Simulation summary

According to r2SCAN, rutile HfO2 [P42/mnm] has a V/N of 12.6 A^3/atom. In the lab, HfO2 (P21/c) shows a volume of 11.53 Å³/atom (diffraction). According to r2SCAN, Ba5GeTa36O96 [C2] has a V/N of 13.1 A^3/atom.